Simulation summary

HSEsol run on Mg₈O₂AsS₅ (Cc), intermediate pair finished: calculated widest gap in the density of states around EF = 1.350 eV, calculated energy separation between the highest filled and lowest empty states = 1.350 eV, net magnetic moment of the simulation cell (spin only) = 2 μ_B, highest spin magnetic moment among all atomic sites = 0.473 μ_B
HISS run on YI₃, V_Y⁰ defect in a sheet, 32 atoms/cell finished: calculated widest gap in the density of states around EF = 1.672 eV, highest spin magnetic moment among all atomic sites = 0.330 μ_B
r2SCAN+D3(BJ)-ATM+SOC run on ordered In₀.₈Al₀.₂As (I4̄), Hg_In defect, 1-in-16 replacement finished: calculated widest gap in the density of states around EF = 0.383 eV, calculated energy separation between the highest filled and lowest empty states = 0.000 eV
HSE06 run on Pb₇S₂Se₃Te₂ (P1̄), Bi_Se defect (site 1 of 2), 1-in-6 replacement finished: calculated widest gap in the density of states around EF = 0.661 eV, calculated energy separation between the highest filled and lowest empty states = 0.000 eV
r2SCAN0 run on HfSe (I4₁md) finished: calculated widest gap in the density of states around EF = 0.744 eV, calculated energy separation between the highest filled and lowest empty states = 0.744 eV
MS1 run on ordered AlAs₀.₄Sb₀.₆ (Cm), V_Al⁰ defect (site 5 of 5), 70 atoms/cell finished: calculated widest gap in the density of states around EF = 0.998 eV, calculated energy separation between the highest filled and lowest empty states = 0.000 eV
HSE06 run on VSe (Cmcm) finished: calculated widest gap in the density of states around EF = 2.452 eV, calculated energy separation between the highest filled and lowest empty states = 2.452 eV, highest spin magnetic moment among all atomic sites = 2.563 μ_B
CAM-B3LYP run on Li2CaHfF8 (I-4) finished: calculated widest gap in the density of states around EF = 12.77 eV, calculated energy separation between the highest filled and lowest empty states = 12.77 eV
r²SCAN run on ZnC4H2O4 (C2/c) finished: calculated widest gap in the density of states around EF = 3.506 eV, calculated energy separation between the highest filled and lowest empty states = 3.506 eV
HSE06 run on ReOCl₄ (I4) finished: calculated widest gap in the density of states around EF = 1.739 eV, calculated energy separation between the highest filled and lowest empty states = 1.739 eV, highest spin magnetic moment among all atomic sites = 0.409 μ_B
DD-r2SCANH run on ilmenite NiTiO₃ (remark: not the ground state) finished: calculated widest gap in the density of states around EF = 3.619 eV, calculated energy separation between the highest filled and lowest empty states = 3.619 eV, highest spin magnetic moment among all atomic sites = 1.720 μ_B [observed: ordered moment 2.25 μB (powder, for Ni, neutron diffraction)]
DD-r2SCANH run on ordered Mg₀.₅Zn₀.₅S (P4̄m2), In_Zn defect, 1-in-8 replacement finished: calculated widest gap in the density of states around EF = 2.672 eV, calculated energy separation between the highest filled and lowest empty states = 1.110 eV, net magnetic moment of the simulation cell (spin only) = 1 μ_B, highest spin magnetic moment among all atomic sites = 0.270 μ_B